Simulation summary

Within DFT-HSE06, C2Ti3Zn MAX phase is found to have a volume of 12.5 Å³ per atom.

Within DFT-HSE06, ferroelectric lithium niobate is found to have a theoretical band gap of 5.13 eV. As measured, LiNbO3 (R3c) has a band gap of 4.0 eV (approximate value).

Au2AgAl (R-3m) was studied in DFT-HSE06, where its theoretical band gap equals 0.00 eV.

O2RbSc (P6_3/mmc, no. 194) (at p = 4.5 GPa) was studied in DFT-r2SCAN, where its volume equals 14.1 Å³ per atom. In the lab, O2RbSc (P63/mmc) at ambient pressure shows a volume of 14.63 Å³/atom (diffraction).

AlAsGa4N4 (I-4m2, no. 119) (at p = 10 GPa) was studied in DFT (LDA), where its volume equals 12.1 Å³ per atom.

Within WC, YInSe3 (P21/m) (remark: doubtful: it includes the strain energy of another functional's geometry) is found to have a formation energy of -1.17 eV per atom.

Within DFT-PBEsol, Cs2ZnTiTe4 (I-42m) is found to have a shear modulus (Hill average) of 10.79 GPa, a Young's modulus (Hill average) of 27.31 GPa, an elastic constant C11 of 33.21 GPa, an elastic constant C12 of 11.14 GPa and an elastic constant C13 of 9.07 GPa.

Hf2SSe5Ti (Cm, no. 8) (at p = 3 GPa) was studied in HSE06+D3(BJ), where its theoretical band gap equals 0.15 eV.

Within PET-OMat-S (machine-learned potential), LaRu2Sb2 (I4/mmm, no. 139) is found to have a lowest optical phonon at the zone centre (negative if imaginary) of 85.23 cm⁻¹.

Au3NaTe4Zr (P-43m, no. 215) was studied in DFT-HSE06, where its theoretical band gap equals 1.35 eV.

Within TM, Li3NbS3Te (R3m, no. 160) (ε_biax = -1% in the (0001) plane) (remark: doubtful: the cell isn't fully relaxed) is found to have a volume of 27.2 Å³ per atom.

Ag2CuPt3 (P-3m1, no. 164) was studied in PET-MAD-S 1.6 (machine-learned potential), where its shear modulus (Hill average) equals 53.97 GPa, its Young's modulus (Hill average) equals 146.4 GPa, its elastic constant C11 equals 300.9 GPa, its elastic constant C12 equals 131.2 GPa, its elastic constant C13 equals 109.2 GPa and its elastic constant C33 equals 244.3 GPa.

Within DFT-HSE06, As4SiSnZn2 (I-42m, no. 121) (ε_biax = -0.8% in the (001) plane) is found to have a volume of 23.2 Å³ per atom.

Within MS0, AuNi3Sn2 (P-3m1, no. 164) is found to have a volume of 14.4 Å³ per atom.

Cu4Lu4O4SSe3 (P4mm, no. 99) was studied in DFT-PBEsol, where its theoretical band gap equals 1.14 eV.

Ca3MgO4 (Pmmm, no. 47) was studied in DFT-PBEsol, where its volume equals 12.6 Å³ per atom.

Within r²SCAN+rVV10, MnV3 (Cmmm, no. 65) is found to have a density of states within about 0.2 eV of the Fermi level of 0.909 states/eV per atom and a mean Fermi velocity of 3.903 10⁵ m/s.

Ag3Hf2Pd (P4mm, no. 99) was studied in DFT-PBEsol, where its resistivity times mean free path, ρλ (along c) equals 72.28 10⁻¹⁶ Ω m².

HgLaOP (P4/nmm, no. 129) was studied in MACE-MPA-0 (machine-learned potential), where its formation energy equals -1.70 eV per atom.

Pt2Mo-type MoNi2 (Immm) was studied in DFT-HSE06, where its density of states within about 0.2 eV of the Fermi level equals 0.445 states/eV per atom and its mean Fermi velocity equals 6.130 10⁵ m/s.

Within LDA (VWN), MgS2Zn (R3m, no. 160) is found to have a theoretical band gap of 2.22 eV.

CsH2I4Rb (I422, no. 97) was studied in DFT-HSE06, where its formation energy equals -0.91 eV per atom.

TiAlGe (P-62m) was studied in PET-OMat-S (machine-learned potential), where its bulk modulus equals 111 GPa.

Within PET-OMAD-S (machine-learned potential), V4Au (I4/m) is found to have a formation energy of -0.06 eV per atom.